Simulation summary

PBEsol run on rhombohedral Cu3TaTe3Se in R3m, #160, biaxial ε_∥ = -2.4%, (10-10) plane finished: V/N = 23.6 Å3/atom
PBEsol run on hexagonal Ba2H3NO6 in P-62m, #189, under uniaxial strain of -1% in the [0001] direction finished: V/N = 12.8 Å3/atom [experimental value: unstrained Ba2H3NO6 (P-62m): volume 13.09 Å³/atom (150 K, diffraction)]
SevenNet-0 (machine-learned potential) run on Sr2LaTaO6 in P4/mmm finished: V/N = 16.2 Å3/atom
r2SCAN run on Bi2ScIn3N6 in C2 finished: V/N = 13.9 Å3/atom
PBEsol run on monoclinic sodium azide in C2/m, #12, pressure: 4.5 GPa finished: V/N = 12.1 Å3/atom
MACE-MPA-0 (machine-learned potential) run on orthorhombic Sr4Fe4O11 in Cmmm, #65 finished: V/N = 12.8 Å3/atom [experimental value: volume 12.17 Å³/atom (diffraction)]
BLYP run on B1 zirconium(III) nitride finished: V/N = 12.6 Å3/atom [experimental value: volume 11.99 Å³/atom (diffraction)]
PBEsol run on wurtzite MgTe in P63mc, +1% uniaxial strain along [1-100] finished: V/N = 33.5 Å3/atom [experimental value: unstrained MgTe (P63mc): volume 33.00 Å³/atom (diffraction)]